{"formula": "ordered Hf0.2Zr0.8Zn", "sg": "P4/mmm, tetragonal", "xc": "MACE-MPA-0 (machine-learned potential)", "remark": "without LO-TO splitting", "highest phonon wavenumber at q = 0 (without LO–TO splitting) [1/cm]": 186}
{"formula": "MgZr3Ni8", "sg": "Cm, monoclinic", "case": "neutral nickel vacancy (VNi) (site 4 of 4), vs. pure elements, 36 atoms/cell", "xc": "BEEF-vdW", "remark": "doubtful: it includes the strain energy of another functional's geometry", "formation enthalpy [eV]": 2.05}
{"formula": "Cd7HgS7Se", "sg": "R3m", "case": "neutral Cu interstitial, 48-atom cell, from the pure elements", "xc": "HSE06", "remark": "doubtful: it includes the strain energy of another functional's geometry", "formation enthalpy [eV]": 1.71}
{"formula": "Te4AsP3S2", "sg": "Cm, monoclinic", "xc": "PET-OMAD-S+D3(BJ) (machine-learned potential)", "remark": "doubtful: it relaxed to a cell whose proportions differ from the given one's by over 8%", "bulk elastic modulus [GPa]": 47}
{"formula": "LiNbO3-type ZnGeO3", "sg": "R3c, rhombohedral", "case": "substitutional arsenic impurity at the zinc site (AsZn), on 1 of 8 sublattice sites", "xc": "r²SCAN", "cell parameter a [Å]": 5.072, "cell parameter along the c axis [Å]": 13.22, "mean dopant–neighbour distance over the 3 closest atoms [Å]": 2.050, "volumetric strain based on volume per atom [%]": 3.544}
{"formula": "Ti2IrSi2", "sg": "C2/m", "case": "(010) surface, 5.8 Å film", "xc": "PBEsol", "density of states N(E) averaged over approximately EF ± 0.2 eV [states/eV per atom]": 1.074}
{"formula": "Y8ZnP3Te4", "sg": "R-3m, rhombohedral", "xc": "optB88-vdW", "density of states N(E) averaged over approximately EF ± 0.4 eV [states/eV per atom]": 0.445}
{"formula": "BaReF6", "sg": "R-3m, rhombohedral", "case": "(11-20) slab, 11.2 Å thick film", "xc": "r²SCAN+rVV10", "ionization potential (IP) [eV]": 5.94}
{"formula": "UPS", "sg": "P4/nmm, tetragonal", "xc": "PBEsol", "V/N [Å³ per atom]": 17.8, "lab value": "volume = 19.34 Å³/atom (diffraction)"}
{"formula": "CaNiCu4", "sg": "P-6m2, hexagonal", "xc": "PET-OMat-S (machine-learned potential)", "C44 [GPa]": 52.07, "Voigt-Reuss-Hill Poisson ratio ν_VRH": 0.292}
{"formula": "SnGe4Si", "sg": "Cm, monoclinic", "xc": "SevenNet-l3i5 (machine-learned potential)", "formation energy from the elements [eV per atom]": 0.03}
{"formula": "Y2AgCu4Ga3", "sg": "C222, orthorhombic", "xc": "PBEsol", "density of states N(E) averaged over approximately EF ± 0.4 eV [states/eV per atom]": 0.545}
{"formula": "Sc2SiO5", "sg": "I41/amd, tetragonal", "case": "neutral scandium vacancy (VSc), 32-atom host supercell", "xc": "r²SCAN", "mean outward relaxation of the nearest neighbours around the defect [Å]": 0.220, "max. displacement of host atoms [Å]": 0.351}
{"formula": "Ba2SbSnP", "sg": "P21/m, monoclinic", "case": "(010) slab, 9.2 Å thick film", "xc": "r²SCAN", "γ_surf [J/m^2]": 0.45}
{"formula": "Ta2WMoO11", "sg": "R3m, rhombohedral", "case": "substitutional niobium impurity at the tantalum site (NbTa) (site 2 of 2), on 1 of 4 sublattice sites", "xc": "HSE06", "remark": "doubtful: it includes the strain energy of another functional's geometry", "ΔE_sub [eV]": 0.80}
{"formula": "RbP2H3O6", "sg": "P-1, triclinic", "case": "substitutional silicon impurity at the phosphorus site (SiP) (site 2 of 2), on 1 of 4 sublattice sites", "xc": "mBEEF", "computed widest gap in the density of states around EF [eV]": 4.626, "computed energy gap between occupied and unoccupied states [eV]": 1.156}
{"formula": "Ba2Ca2Cd2AsPBi2", "sg": "Cm, monoclinic", "xc": "TM", "remark": "doubtful: it includes the strain energy of another functional's geometry", "enthalpy of mixing ΔH_mix from the Cmc21 end members BaCaCdAsBi and BaCaCdPBi [meV atom⁻¹]": 0.631}
{"formula": "SiO2", "sg": "Ibam, orthorhombic", "case": "substitutional iridium impurity at the silicon site (IrSi) (site 1 of 2), with 16.7% iridium", "xc": "LDA", "computed energy gap between occupied and unoccupied states [eV]": 0.264}
{"formula": "MgPbSSe", "sg": "P-6m2", "case": "(11-20) surface, 8.0 Å film", "xc": "HISS", "remark": "doubtful: it includes the strain energy of another functional's geometry", "γ_surf [J/m^2]": 0.21}
{"formula": "KBiSeTe", "sg": "R3m, rhombohedral", "case": "(11-20) slab, 10.9 Å thick film", "xc": "PBEsol", "electron affinity [eV]": 3.37}
{"formula": "MoPt5", "sg": "P-62m, hexagonal", "case": "(10-10) slab, 12.4 Å thick film", "xc": "PBEsol", "γ_surf [J/m^2]": 2.29}
{"formula": "HfZrTaNbSn2", "sg": "C2, monoclinic", "xc": "r²SCAN", "density of states N(E) averaged over approximately EF ± 0.4 eV [states/eV per atom]": 0.516, "Hill-averaged shear modulus GH [GPa]": 46.07, "Hill Young's modulus EH [GPa]": 124.3, "enthalpy of mixing ΔH_mix from the I4mm end members HfZrNb2Sn2 and HfZrTa2Sn2 [meV atom⁻¹]": 0.069, "Voigt-Reuss-Hill Poisson ratio ν_VRH": 0.348, "longitudinal sound velocity vl (polycrystalline) [km/s]": 4.391}
{"formula": "ZrTiNb2N4", "sg": "P3m1, trigonal", "xc": "PET-OMat-S (machine-learned potential)", "C44 [GPa]": 101.6, "Voigt-Reuss-Hill Poisson ratio ν_VRH": 0.289, "longitudinal sound velocity vl (polycrystalline) [km/s]": 7.941, "transverse wave speed cT in a polycrystalline solid [km/s]": 4.324, "elastic-constant Debye temperature TD [K]": 648.0}
{"formula": "Ga4Al3P4As3", "sg": "R3m, rhombohedral", "case": "neutral arsenic antisite on the gallium site (AsGa) (site 3 of 4), 42-atom host supercell", "xc": "HISS", "computed widest gap in the density of states around EF [eV]": 0.789, "computed energy gap between occupied and unoccupied states [eV]": 0.789}